DFT results

We ran PBE on the (001) face of GeSiO4 (No. 4) (7.1 Å thin film) and found that its calculated electronic band gap is 2.7 eV. When the (110) surface of ScPdZnAl (F-43m) (9.0 Å film) is calculated with PET-OMAD-S (machine-learned potential), the surface energy σ is 1.3 J/m^2. We ran r²SCAN on TaNO (No. 12) and found that its calculated electronic band gap is 2.6 eV. Experiment gives it an optical gap of 2.15 eV (roughly, at an unstated temperature). When the (110) face of Hg2SeTe (No. 26) (7.8 Å thin film) is calculated with PBE+D3(BJ), the calculated electronic band gap is 0.7 eV. We ran r²SCAN on a neutral Al vacancy in RhAl2 (P4/mmm) (24-atom cell) and found that its average DOS within approximately ±0.4 eV of the Fermi level is 0.321 states/eV per atom. We ran PBEsol on TiGeSi (No. 22) and found that its V/N is 15 Å³ per atom. When ZrSnS4 (C2/m) is calculated with LDA, the V/N is 21 Å³ per atom. We ran MACE-MPA-0+D3(BJ) (machine-learned potential) on a neutral Cd-site vacancy (VCd) in spinel CdGa2O4 (28-atom host supercell, chemical potentials taken from the elemental phases) and found that its E_f is 5.2 eV. When a neutral Sc vacancy (site 2 of 3) in Sc5Al3N8 (C2/m) (32-atom cell, from the pure elements) is calculated with r²SCAN, the E_f is 9.2 eV. When a neutral As-site vacancy (VAs) (site 2 of 5) in Ga4AlAs5 (No. 8) (30-atom host supercell, chemical potentials taken from the elemental phases) is calculated with LDA (remark: doubtful: it includes the strain energy of another functional's geometry), the E_f is 3.9 eV. We ran PBE+D3(BJ) on a 2D slab of CdCl2 (No. 166) (3 ML) and found that its cleavage energy is 0.2 J/m^2. We ran LDA on the (001) face of monoclinic HfO2 (No. 14) (10.5 Å thin film) and found that its CBM depth below vacuum is 3.3 eV. Experiment gives HfO2 (phase not stated) an electron affinity of 2.5 eV. When the (10-10) face of alpha-Na2MgPb (13.4 Å thin film) is calculated with TPSS (remark: doubtful: it includes the strain energy of another functional's geometry), the surface energy σ is 0.6 J/m^2. When Al3InGa2Sb6 (No. 1) is calculated with PBE, the conduction-band effective mass is 0.03 m_0. When a Zr-on-Ti substitution (ZrTi) (15-fold site) in Ti7Nb3Si6 (No. 189) (1/14 substitution) is calculated with r²SCAN, the energy of substitution is -0.2 eV. When Zn2SSe (No. 115) is calculated with HSE06@PBE, the calculated largest energy gap near the Fermi level is 2.522 eV and the calculated electronic gap between occupied and empty levels is 2.522 eV. We ran PBE on a Ga-on-Pb substitution (GaPb) in Pb2ZrTiO6 (No. 107) (1/6 substitution) (remark: doubtful) and found that its net spin magnetisation per cell is 0.250 μB and its largest local spin magnetic moment μ_spin is 0.051 μB. When Sc3AlN4 (No. 166) is calculated with optB88-vdW (remark: doubtful: it includes the strain energy of another functional's geometry), the enthalpy of formation is -2.0 eV atom⁻¹. When a neutral Mn-site vacancy (VMn) in TiMnO3-II (cell size N_atoms = 40) is calculated with PBEsol, the calculated electronic gap between occupied and empty levels is 0.143 eV and the calculated largest energy gap near the Fermi level is 0.206 eV. When a (001)-oriented film of LaSb (approximately 13 Å thick, with Sc on the outermost La sites) is calculated with PBE, the average nearest-neighbor distance ⟨dNN⟩ is 3.036 Å, the thickness between the outermost atoms is 9.694 Å and the distance from a substituted site to the nearest host atom in the film is 2.872 Å. When a neutral O interstitial (O(i)) in TiZrS2Se2 (No. 164) (cell size N_atoms = 24) is calculated with r²SCAN, the average DOS within approximately ±0.4 eV of the Fermi level is 0.340 states/eV per atom. We ran LAK on the (010) face of AlBN2 (No. 8) (8.2 Å thin film) and found that its CBM depth below vacuum is 2.6 eV. When the (10-10) face of anti-CdI2-type Ti2O (5.2 Å thin film) is calculated with LDA, the work function φ is 3.4 eV. We ran PBE on CoNiAl3 (No. 160) and found that its average DOS within approximately ±0.4 eV of the Fermi level is 0.830 states/eV per atom, its DOS spin polarization near EF is -37.70 % and its largest local spin magnetic moment μ_spin is 1.173 μB. When the (11-20) surface of wurtzite AlN (P63mc) (7.8 Å film) is calculated with r2SCAN+D4, the VBM depth below vacuum is 5.8 eV. In the lab, AlN (P63mc) shows an ionisation energy of 9.5 eV (air-exposed epitaxial film, unchanged after sputter and anneal, synchrotron ARUPS). When the (11-20) face of InN (3.5 Å thin film) is calculated with RPBE (remark: doubtful: it includes the strain energy of another functional's geometry), the surface energy σ is 1.0 J/m^2. When a neutral Sb-site vacancy (VSb) (site 2 of 3) in a sheet of BiSb3Te6 (20-atom host supercell, chemical potentials taken from the elemental phases) is calculated with PET-OMat-S (machine-learned potential), the E_f is 2.1 eV. We ran PBE on a Bi-on-Ge substitution (BiGe) in GeSi2N4 (No. 74) (1/4 substitution) (remark: doubtful: it includes the strain energy of another functional's geometry) and found that its energy of substitution is 6.0 eV. We ran r²SCAN on Pt2Al3Ga (No. 224) and found that its enthalpy of formation is -0.9 eV atom⁻¹. When zircon GdVO4 is calculated with HSE06, the largest local spin magnetic moment μ_spin is 6.898 μB. When neutral interstitial N (N(i)) in Ga2InN3 (No. 156) (cell size N_atoms = 24) is calculated with HSE06, the calculated largest energy gap near the Fermi level is 0.250 eV, the calculated electronic gap between occupied and empty levels is 0.250 eV, the net spin magnetisation per cell is 1.003 μB and the largest local spin magnetic moment μ_spin is 0.431 μB. When an As-on-O substitution (AsO) (1-fold site) in CSiO4 (No. 109) (1/16 substitution) is calculated with revTPSS (remark: doubtful: it includes the strain energy of another functional's geometry), the energy of substitution is 7.2 eV.